With DFT (LDA), we obtain for V(Ga) (q = 0) (5-fold site) in BaIrPtGa2 (P4/nmm, no. 129) (30 atoms per supercell) a density of states within about 0.4 eV of the Fermi level of 0.528 states/eV per atom.
With DFT (PBEsol), we obtain for Au(Pd) in PtPdSi (Pnma, no. 62) (1 out of 8) a substitution energy of 1.2 eV.
Calculations on a (110) slab of FePd2Au (P4/mmm, no. 123) (7.8 Å thick film) with vdW-DF-cx (remark: doubtful: it includes the strain energy of another functional's geometry) yield a surface energy of 1.9 J/m².
With HSE06+BSE, we obtain for stillwellite-type strontium borophosphate a refractive index at 589 nm with excitons of 1.699.
Calculations on V(Ga) (q = 0) (site 1 of 2) in ordered In0.25Ga0.75N (Pmm2, no. 25) (32-atom supercell, referenced to the pure elements) with DFT (r2SCAN) yield a formation energy of 7.4 eV.
Calculations on copper indium telluride (I-42d, no. 122) with hybrid DFT (HSE06) yield a theoretical widest gap near the Fermi level of 0.976 eV and a theoretical gap between filled and empty levels of 0.976 eV. Measurements on CuInTe2 (I-42d) find a band gap of 1.06 eV.
Calculations on a (101) slab of WRh3Al2 (film thickness ca. 11 Å, Miller indices {301} in the underlying tetragonal lattice, Ga substitution at the outermost Al positions) with DFT (PBEsol) yield a density of states within about 0.2 eV of the Fermi level of 0.496 states/eV per atom.
With hybrid DFT (HSE06), we obtain for a (010) slab of CaMg5Sn6 (C2/m, no. 12) (21.5 Å thick film) a theoretical band gap of 0.0 eV.
Calculations on LuWO4Cl (P-1, no. 2) with DD-r²SCANH yield a theoretical widest gap near the Fermi level of 5.895 eV and a theoretical gap between filled and empty levels of 5.895 eV.
With DFT (PBEsol), we obtain for Ga substituting for Al in Pt2CuAl (I4/mmm) (1 in 8) a substitution energy of 0.9 eV.
With DFT (PBEsol), we obtain for ScMg2Cu2 (P-1, no. 2) a volume of 18 Å³ per atom.
Calculations on V(Ge) (q = 0) in Sr3Ga3Ge2TaO14 (P321, no. 150) (46 atoms per supercell) with hybrid DFT (HSE06) (remark: doubtful) yield a theoretical widest gap near the Fermi level of 1.822 eV.
Calculations on Ag(Mn) in dimanganese boride (I4/mcm, no. 140) (1 out of 16) with DFT (r2SCAN) (remark: doubtful) yield a lattice constant a of 5.222 Å, a lattice constant c of 4.267 Å, a mean distance from the doped site to its 15 nearest neighbours of 2.601 Å and a change in volume per atom of 13.38 %.
Calculations on NiB (Cmcm) with MS1 yield a density of states within about 0.4 eV of the Fermi level of 0.289 states/eV per atom.
With DFT (PBEsol), we obtain for Y substituting for U in UIr2 (Fd-3m) (1 in 8) a density of states within about 0.4 eV of the Fermi level of 1.656 states/eV per atom, a spin polarisation near the Fermi level of 29.89 % and a largest spin moment on one atom of 1.169 μB.
Calculations on MnFe2Al3 (P2/m, no. 10) with MS0 yield a theoretical band gap of 0.0 eV.
With DFT (r2SCAN), we obtain for a (100) film of Rb3NiO2 (about 9 Å thick) a density of states within about 0.2 eV of the Fermi level of 0.407 states/eV per atom, a spin polarisation near the Fermi level of -98.20 % and a largest spin moment on one atom of 0.941 μB.
With DFT (PBEsol), we obtain for P substituting for N in Hf3AuN (R-3m) (1 in 7) a substitution energy of 4.0 eV.
With hybrid DFT (HSE06), we obtain for delafossite ScAgO2 (R-3m) a lattice constant a of 3.217 Å, a lattice constant c of 18.55 Å, a density of 5.540 g/cm³, a mean distance to the nearest neighbour of 2.085 Å and a shortest distance between two atoms of 2.075 Å. As measured, it has a = 3.211, c = 18.538 Å (3-layer polytype, powder).
Calculations on Ga(Pb) (next to 4 Se and 2 Te) in Pb3SnSe3Te (Amm2, no. 38) (1 out of 12) with DFT (LDA) (remark: doubtful: it includes the strain energy of another functional's geometry) yield a substitution energy of 0.7 eV.
With CAM-B3LYP, we obtain for Fe substituting for Nb in fergusonite LaNbO4 (C2/c) (1 in 4) (remark: doubtful) a theoretical widest gap near the Fermi level of 5.539 eV. Measurements on undoped LaNbO4 (monoclinic fergusonite, C2/c) find a band gap of 4.35 eV (powder, UV-vis diffuse reflectance).
Calculations on a (10-10) slab of PdSn (P63/mmc, no. 194) (3.5 Å thick film) with DFT (r2SCAN) yield a surface energy of 1.0 J/m².
Calculations on a neutral Al vacancy in Zr2InAl (P4/mmm) (32-atom cell) with DFT (r2SCAN) yield a mean outward shift of the defect site's first shell of neighbours of -0.013 Å and a largest shift of a host atom of 0.060 Å.
With DFT (r2SCAN), we obtain for PtAg3Zn4 (P4/mmm, no. 123) a volume of 15 Å³ per atom.
Calculations on V(Ga) (q = 0) in AuGa2Se4 (P-42m, no. 111) (28-atom supercell, referenced to the pure elements) with PET-MAD-S 1.6 (machine-learned potential) yield a formation energy of 2.5 eV.
Calculations on WPt2Ni2 (C2/m) with hybrid DFT (HSE06) yield a density of states within about 0.2 eV of the Fermi level of 0.482 states/eV per atom.
With DFT (LDA), we obtain for a (110) slab of MoCoSi (F-43m, no. 216) (7.8 Å thick film) a largest spin moment on one atom of 0.001 μB.
With HSE03, we obtain for a neutral Pd-on-Ge antisite in Ca2Pd6Ge3 (P31m) (33-atom cell) a density of states within about 0.4 eV of the Fermi level of 0.385 states/eV per atom.
With MACE-MPA-0 (machine-learned potential), we obtain for SrIn5 (Cmmm, no. 65) a formation energy of -0.2 eV per atom.
Calculations on UPt2Sn (P63/mmc, no. 194) with MACE-MPA-0 (machine-learned potential) yield a volume of 22 Å³ per atom.
Calculations on a (001) slab of Na2IrO4 (C2/m, no. 12) (15.7 Å thick film) with DFT (PBEsol) yield a net magnetic moment of 0.1 μB per atom.
With BEEF-vdW, we obtain for Tl3SeF (P21/m, no. 11) (remark: doubtful: it includes the strain energy of another functional's geometry) a formation energy of -0.9 eV per atom.